DFT results

We ran MACE-MPA-0 (machine-learned potential) on NiAl7 [C2/m, #12] ((001) plane strained biaxially by -2.25%) and found that its average volume per atom is 15.0 A^3/atom. When low cristobalite (silica) ((100) plane strained biaxially by +2%) is calculated with PET-OMat-S (machine-learned potential), the average volume per atom is 16.0 A^3/atom. Experimentally, unstrained SiO2 (P41212) has a volume of 14.36 Å³/atom (301 K, diffraction). When PbGe7 [Pmm2, #25] is calculated with MACE-MPA-0 (machine-learned potential), the average volume per atom is 25.4 A^3/atom. We ran PBEsol on SnGe7 [Amm2, #38] and found that its average volume per atom is 25.8 A^3/atom. We ran SevenNet-l3i5 (machine-learned potential) on TaVTe8 [P422, #89] ((110) plane strained biaxially by +2.4%) and found that its average volume per atom is 31.9 A^3/atom. We ran PBEsol on In2GaAlO6 [R3, #146] (at a pressure of 6 GPa) and found that its average volume per atom is 10.6 A^3/atom. We ran PET-MAD-S 1.6 (machine-learned potential) on Pb2SnHgTe4 [P4/mmm, #123] and found that its average volume per atom is 33.0 A^3/atom. We ran SevenNet-0 (machine-learned potential) on CuSbS2 [R3m] (at 4 GPa) and found that its average volume per atom is 21.3 A^3/atom. In the lab, CuSbS2 (Pnma) at ambient pressure shows a volume of 20.70 Å³/atom (diffraction). We ran PBEsol on Fe5Co3 [Im-3m, #229] and found that its average volume per atom is 11.0 A^3/atom. We ran rev-vdW-DF2 on GaAl2B3N6 [P3m1, #156] (at a pressure of 4 GPa) and found that its average volume per atom is 8.1 A^3/atom. We ran r2SCAN on Hf2Zr2C3N [R-3m] (+1% biaxial strain in the (0001) plane) and found that its average volume per atom is 12.7 A^3/atom. When ZnO (zinc oxide) (under uniaxial strain of +0.8% in the [1-100] direction) is calculated with r²SCAN+D3(BJ)-ATM, the average volume per atom is 11.8 A^3/atom. In experiments on unstrained ZnO (P63mc), the volume is 11.90 Å³/atom (298 K, diffraction). We ran PET-OMAD-S (machine-learned potential) on Ge3Si [P-3m1, #164] ((11-20) plane strained biaxially by +2%) and found that its average volume per atom is 22.6 A^3/atom. When GeSiN2O [Cc, #9] ((001) plane strained biaxially by +3%) is calculated with PBE, the average volume per atom is 13.8 A^3/atom. We ran PET-MAD-S 1.6 (machine-learned potential) on CuAu-ordered Ga2PAs and found that its average volume per atom is 21.5 A^3/atom. We ran r2SCAN on Hg6SeSTe4 [C222, #21] and found that its average volume per atom is 32.9 A^3/atom.